Simulation summary

In the lab, Cu (fcc, Fm-3m) at ambient pressure shows a resistivity of 1.7 μΩ cm (bulk). We ran GGA-PBEsol on Cu (Fm-3m) (at 1.5 GPa) and found that its intrinsic resistivity at 300 K is 1.6 μΩ·cm.
Experimentally, Mg (P63/mmc) has a resistivity of 4.5 μΩ cm (hcp, 293 K). We ran GGA-PBEsol on hcp magnesium metal (P63/mmc) and found that its intrinsic resistivity at 300 K is 3.7 μΩ·cm.
We ran r²SCAN on trigonal Al2YSi2 (P-3m1) and found that its intrinsic resistivity at 300 K is 15.2 μΩ·cm.
In the lab, LaB6 (Pm-3m) shows a resistivity of 8.9 μΩ cm (CaB6-type cubic, 300 K, resistivity). When cubic lanthanum hexaboride (Pm-3m) is calculated with r²SCAN, the intrinsic resistivity at 300 K is 7.1 μΩ·cm.
When tetragonal AlCo2Nb (P4/mmm) is calculated with GGA-PBEsol, the intrinsic resistivity at 300 K is 17.8 μΩ·cm.
When HfTi2C3 (P-3m1) is calculated with GGA-PBEsol, the intrinsic resistivity at 300 K is 14.0 μΩ·cm.
We ran GGA-PBEsol on orthorhombic VWC2 (Pmm2) and found that its intrinsic resistivity at 300 K is 28.2 μΩ·cm.
Measurements on V (Im-3m) at ambient pressure find a resistivity of 20 μΩ cm (293 K). When bcc vanadium metal (at 4 GPa) is calculated with GGA-PBEsol (remark: doubtful), the intrinsic resistivity at 300 K is 24.2 μΩ·cm.
Experimentally, TiN (face-centred cubic, Fm-3m) at ambient pressure has a resistivity of 25 μΩ cm (298 K). We ran r²SCAN on titanium mononitride (at 1.5 GPa) and found that its intrinsic resistivity at 300 K is 16.4 μΩ·cm.
Experiment gives unstrained RuAl (Pm-3m) a resistivity of 14.3 μΩ cm (polycrystal, 300 K, van der Pauw). When hexagonal ruthenium monoaluminide (P-6m2) (on the lattice of RuCu) is calculated with GGA-PBEsol, the intrinsic resistivity at 300 K is 8.5 μΩ·cm.
When trigonal Al2SrGe2 (P-3m1) (on the lattice of SrAl2Si2) is calculated with GGA-PBEsol (remark: doubtful), the intrinsic resistivity at 300 K is 65.8 μΩ·cm.
We ran GGA-PBEsol on hexagonal PdLi (P-6m2) (remark: doubtful) and found that its intrinsic resistivity at 300 K is 3.6 μΩ·cm.
We ran GGA-PBEsol on tetragonal dihafnium silicide (I4/mcm) (on the lattice of Hf2Ge) and found that its intrinsic resistivity at 300 K is 25.8 μΩ·cm.
As measured, Pd (Fm-3m) at ambient pressure has a resistivity of 10.8 μΩ cm (293 K). When Pd (Fm-3m) (at 5 GPa) is calculated with r²SCAN, the intrinsic resistivity at 300 K is 8.6 μΩ·cm.
When hexagonal TiNbN2 (P-6m2) is calculated with r²SCAN, the intrinsic resistivity at 300 K is 37.5 μΩ·cm.
When trigonal NbHfSi (P3m1) (on the lattice of HfMoSi) is calculated with GGA-PBEsol, the intrinsic resistivity at 300 K is 27.4 μΩ·cm.
We ran GGA-PBEsol on trigonal AlCuPt2 (P3m1) and found that its intrinsic resistivity at 300 K is 6.5 μΩ·cm.
When HfZr2C3 (I4/mmm) (on the lattice of HfTa2C3) is calculated with GGA-PBEsol, the intrinsic resistivity at 300 K is 9.7 μΩ·cm.
In the lab, Mo (Im-3m) at ambient pressure shows a resistivity of 5.3 μΩ cm (295 K). We ran r²SCAN on molybdenum (at 10 GPa) and found that its intrinsic resistivity at 300 K is 4.7 μΩ·cm.
We ran GGA-PBEsol on antiperovskite InTi3C (Pm-3m) (on the lattice of Ti3AlC) and found that its intrinsic resistivity at 300 K is 37.7 μΩ·cm.
We ran GGA-PBEsol on fluorite-type platinum dialuminide (+1.5% biaxial strain in the (110) plane) and found that its intrinsic resistivity at 300 K is 7.0 μΩ·cm.
When breithauptite (nickel monoantimonide) (P63/mmc) (at 20 GPa) is calculated with GGA-PBEsol, the intrinsic resistivity at 300 K is 5.7 μΩ·cm.
We ran GGA-PBEsol on trigonal MoHfCN (P3m1) and found that its intrinsic resistivity at 300 K is 39.1 μΩ·cm.
Experiment gives unstrained Ca (Fm-3m) a resistivity of 3.45 μΩ cm (293 K, electrical conductivity). When fcc calcium metal (-1% biaxial strain in the (111) plane) is calculated with GGA-PBEsol, the intrinsic resistivity at 300 K is 10.3 μΩ·cm.